Calculated properties

Crystal & Symmetry & Case & observed & Theory & Remark & Result \\
\hline
t-Se & - & -0.75% uniaxial strain along [11-20] & unstrained Se (P3221): volume 27.10 Å³/atom (diffraction) & r2SCAN+D3(BJ) & - & V/N 27 Å3/atom \\
ordered AlSe$_{0.5}$S$_{0.5}$ & Pmn2$_1$, #31 & at 2 GPa & - & PBE & - & V/N 24 Å3/atom \\
C$_3$Nb$_4$Si MAX phase & - & - & - & revPBE & - & D(E) averaged from about 0.4 eV below to about 0.4 eV above E$_F$ 0.435 states/eV per atom \\
AgAuCd$_2$ & Fm-3m, #225 & on the lattice of AuAgZn2 & - & PBE & - & D(E) averaged from about 0.2 eV below to about 0.2 eV above E$_F$ 0.224 states/eV per atom; average Fermi velocity 15.26 10⁵ m/s; intraband plasma frequency ω$_p$ (isotropic average) 9.268 eV; direction-averaged resistivity scaling figure of merit (ρ$_{0λ}$) 8.810 10⁻¹⁶ Ω m² \\
O$_9$Sr$_3$Ti$_2$Zr & P4/mmm, #123 & +1% biaxial strain in the (110) plane & - & rigid-ion Morse (force field) & - & strain energy per atom 2.662 meV atom⁻¹; ⟨σ$_∥$⟩ (tension positive) 3.246 GPa \\
ordered In$_{0.75}$Ga$_{0.25}$N & P2/m, #10 & - & - & PET-MAD-S 1.6 (machine-learned potential) & - & ΔE$_f$ 0.0 eV/atom \\
As$_3$RbZn$_4$ & P4/mmm, #123 & +0.75% biaxial strain in the (001) plane & unstrained As3RbZn4 (P4/mmm): band gap 0.58 eV (polycrystal, Arrhenius fit of intrinsic resistivity above 595 K) & PBE0 & - & theoretical E$_g$ 1.1 eV \\
MgS$_3$Zn$_2$ & Imm2, #44 & - & - & LDA & - & static dielectric constant ε$_0$ 8 \\
LiCrNbO4 & Imma & - & - & MACE-MPA-0 (machine-learned potential) & doubtful: it relaxed to a cell whose proportions differ from the given one's by over 8% & lowest ω$_{opt}$(Γ) (< 0 if imaginary) -79.75 cm^-1 \\
PtS & P4$_2$/mmc, #131 & - & - & PET-OMAD-S (machine-learned potential) & without LO-TO splitting & highest optical phonon frequency at Γ 461 cm^-1 \\
MgVPCl & P4/mmm & -0.75% biaxial strain in the (001) plane & - & PBE & - & magnetic moment 0.0 μB/atom \\
AsLiRh$_2$ & Fm-3m, #225 & at 12 GPa & - & PBEsol & - & lattice constant a 5.751 Å; mass per unit volume 10.05 g/cm³; mean nearest-neighbour distance 2.490 Å; d$_{min}$(As–first shell) 2.490 Å; d$_{max}$ from As to its first coordination shell 2.490 Å; volume change -5.355 % \\